Calculated properties

According to DFT-PBEsol, cubic Cs2NaAlCl6 in Fm-3m (-1% biaxial strain parallel to (001)) has a density of 3.346 g/cm³, a mean distance to the nearest neighbour of 2.620 Å, a shortest distance from Cl to its first shell of neighbours of 2.325 Å, a longest distance from Cl to its first shell of neighbours of 2.341 Å and a strain normal to the (001) plane of 0.641 %.
At the DFT-PBEsol level, Sn6C5Ge in R3 shows a density of 6.654 g/cm³, a mean distance to the nearest neighbour of 2.221 Å, a lattice constant a of 6.360 Å, a lattice constant c of 18.06 Å and a mean distance from the Sn site to its first shell of neighbours of 2.212 Å.
According to DFT-r2SCAN, trigonal RuMo2Si6 in P-3m1 has a density of 5.562 g/cm³, a mean distance to the nearest neighbour of 2.458 Å, a lattice constant a of 3.660 Å, a lattice constant c of 11.87 Å and a mean distance from the Mo site to its 8 nearest neighbours of 2.591 Å.
At the DFT (LDA) level, cubic GdRu2 in Fd-3m (+1.2% biaxial strain parallel to (001)) shows a density of 11.66 g/cm³, a mean distance to the nearest neighbour of 2.752 Å, a shortest distance from Gd to its first shell of neighbours of 3.032 Å, a longest distance from Gd to its first shell of neighbours of 3.216 Å and a strain normal to the (001) plane of -1.937 %.
At the DFT-PBEsol level, orthorhombic PdHg2Zn in Pmm2 shows a density of 13.66 g/cm³, a mean distance to the nearest neighbour of 2.768 Å, a lattice constant a of 3.137 Å, a lattice constant b of 4.486 Å, a lattice constant c of 4.948 Å and a mean distance from the Hg site to its 12 nearest neighbours of 2.930 Å.
According to DFT-r2SCAN, cubic KRbInLiCl6 in F-43m has a density of 2.951 g/cm³, a mean distance to the nearest neighbour of 2.729 Å, a lattice constant a of 10.11 Å and a mean distance from the Li site to its 6 nearest neighbours of 2.539 Å.
At the DFT-PBE level, Mg4CdO5 in R-3m shows a density of 4.624 g/cm³, a mean distance to the nearest neighbour of 2.159 Å, a lattice constant a of 3.072 Å, a lattice constant c of 38.18 Å and a mean distance from the Cd site to its 6 nearest neighbours of 2.346 Å.
At the DFT-PBEsol level, HfNbTiN3 in P3m1 shows a density of 9.613 g/cm³, a mean distance to the nearest neighbour of 2.164 Å, a lattice constant a of 3.091 Å, a lattice constant c of 7.543 Å and a mean distance from the Nb site to its 6 nearest neighbours of 2.207 Å.
At the DFT-PBE level, tetragonal LiNiO2 (lithium nickel dioxide) in I41/amd shows a density of 4.706 g/cm³, a mean distance to the nearest neighbour of 1.957 Å, a lattice constant a of 5.656 Å, a lattice constant c of 8.616 Å and a mean distance from the Ni site to its 6 nearest neighbours of 1.988 Å. In the lab, LiNiO2 (layered, R-3m) shows a density of 4.8 g/cm³ (theoretical (crystallographic) density).
At the DFT-PBEsol level, NiV2O6 in C2/m shows a density of 3.864 g/cm³, a mean distance to the nearest neighbour of 1.723 Å, a lattice constant a of 9.601 Å, a lattice constant b of 3.241 Å, a lattice constant c of 7.090 Å and a β of the conventional cell of 91.89 °.
According to DFT-PBE, trigonal ordered Mg0.25Zn0.75O in P3m1 has a density of 4.782 g/cm³, a mean distance to the nearest neighbour of 1.999 Å, a lattice constant a of 3.293 Å, a lattice constant c of 10.52 Å and a mean distance from the Mg site to its 4 nearest neighbours of 1.989 Å.
According to DFT-PBE, cubic ordered Mg0.5Zn0.5In2O4 in F-43m (-3% biaxial strain parallel to (001)) has a density of 6.241 g/cm³, a mean distance to the nearest neighbour of 2.071 Å, a shortest distance from Mg to its first shell of neighbours of 2.026 Å, a longest distance from Mg to its first shell of neighbours of 2.026 Å and a strain normal to the (001) plane of 3.201 %.
At the DFT-PBEsol level, rhombohedral SrZrO3 (strontium zirconium oxide) in R3m shows a density of 5.312 g/cm³, a mean distance to the nearest neighbour of 2.162 Å, a lattice constant a of 5.835 Å, a lattice constant c of 7.216 Å and a mean distance from the Zr site to its 6 nearest neighbours of 2.074 Å. Measurements on SrZrO3 (Pnma) find a density of 5.48 g/cm³.
According to DFT-PBE, B-tantalum(V) oxide has a density of 8.444 g/cm³, a lattice constant b of 4.928 Å, a lattice constant c of 5.595 Å, a β of the conventional cell of 103.1 ° and a mean distance from the Ta site to its 6 nearest neighbours of 2.018 Å. Experimentally, it has a = 12.785, b = 4.854, c = 5.528 Å (X-ray powder diffraction, on the paper's own axes). Experimentally, Ta2O5 (orthorhombic) has a density of 8.02 g/cm³ (theoretical density).
According to DFT-PBE, trigonal RhCo6Ni5 in P3m1 has a density of 9.205 g/cm³, a mean distance to the nearest neighbour of 2.472 Å, a lattice constant a of 2.531 Å, a lattice constant c of 24.38 Å and a mean distance from the Rh site to its 12 nearest neighbours of 2.575 Å.
According to DFT-PBEsol, tetragonal Mg7S5Se2 in I-4m2 has a density of 2.464 g/cm³, a mean distance to the nearest neighbour of 2.469 Å, a lattice constant a of 4.057 Å, a lattice constant c of 40.01 Å and a mean distance from the Mg site to its 4 nearest neighbours of 2.482 Å.